rock-salt strontium oxide (-1% (111) biaxial strain) was studied in PBEsol+D3(BJ), where its volume equals 16 Å³/atom. Measurements on unstrained SrO (Fm-3m) find a volume of 17.01 Å³/atom (diffraction).
Within PET-OMAD-S (machine-learned potential), ordered Zr0.25Ti0.75N (Pm-3m, no. 221) is found to have a K0 of 252 GPa.
MoTiN2 (P-6m2, no. 187) (in the HfTiN2 lattice) was studied in DFT (PBE), where its computed energy gap equals 0.0 eV.
rock-salt scandium antimonide (Fm-3m, no. 225) (at 4.5 GPa) was studied in PET-OMAD-S (machine-learned potential), where its Voigt–Reuss–Hill shear modulus equals 38.93 GPa, its aggregate Young's modulus Y (VRH) equals 101.4 GPa, its elastic stiffness c11 equals 213.3 GPa, its elastic stiffness c12 equals 21.84 GPa, its elastic stiffness c44 equals 19.11 GPa and its Poisson's ratio (Hill) equals 0.303.
Within BLYP, InBP2 (P-4m2, no. 115) is found to have a computed energy gap of 0.4 eV.
SnSi5 (I-4m2) (-3% biaxial strain in the (001) plane) was studied in r2SCAN meta-GGA, where its total energy per atom referenced to zero strain equals 20.82 meV per atom and its mean biaxial stress (tension positive) equals -5.190 GPa.
vacancy-ordered double perovskite Rb2SnCl6 (Fm-3m) was studied in HSE06 hybrid DFT, where its computed energy gap equals 3.9 eV. As measured, Rb2SnCl6 (Fm-3m) has an optical gap of 4.42 eV (powder, diffuse reflectance).
ordered Al0.25Ga0.75P (P-43m, no. 215) was studied in DFT (PBEsol), where its highest phonon frequency at q = 0 for the cell used in the calculation equals 430.1 cm⁻¹ and its ΔH_mix relative to AlP (F-43m) and GaP (F-43m) equals 3.193 meV per atom.
Within DFT (PBEsol), AgTlI2 (I4/mcm) is found to have a volume of 32 Å³/atom. As measured, AgTlI2 (I4/mcm) has a volume of 33.30 Å³/atom (diffraction).
bcc vanadium (+1.5% uniaxial strain parallel to [001]) was studied in PET-OMat-S (machine-learned potential), where its total energy per atom referenced to zero strain equals 1.279 meV per atom and its uniaxial stress (tension positive) equals 2.055 GPa.
Within PET-OMat-S (machine-learned potential), lanthanum hexaboride (LaB6) (Pm-3m, no. 221) (-0.8% (001) biaxial strain) is found to have a volume of 10 Å³/atom. When unstrained LaB6 (Pm-3m) is measured, the volume is 10.26 Å³/atom (diffraction).
Within DFT (PBEsol), HgGaO2 (P63/mmc, no. 194) (remark: without LO-TO splitting) is found to have an ω_max(Γ) of 574 cm⁻¹.
SrHgO2 (R-3m, no. 166) (+0.75% (0001) biaxial strain) was studied in DFT-LDA, where its volume equals 19 Å³/atom. When unstrained SrHgO2 (P3221) is measured, the volume is 20.14 Å³/atom (diffraction).
B2 RhAl (Pm-3m) (on the lattice of RhGa) was studied in DFT (PBEsol) (remark: without LO-TO splitting), where its ω_max(Γ) equals 275 cm⁻¹.
Within DFT (PBEsol), ordered Ge0.25Si0.75 (P3m1, no. 156) (-0.8% (0001) biaxial strain) (remark: doubtful: the gap is so narrow that the bands may be inverted) is found to have a mh* (harmonic average over directions) of 0.207 m₀.
Within DFT-LDA, YPtBi (F-43m) is found to have a computed energy gap of 0.0 eV.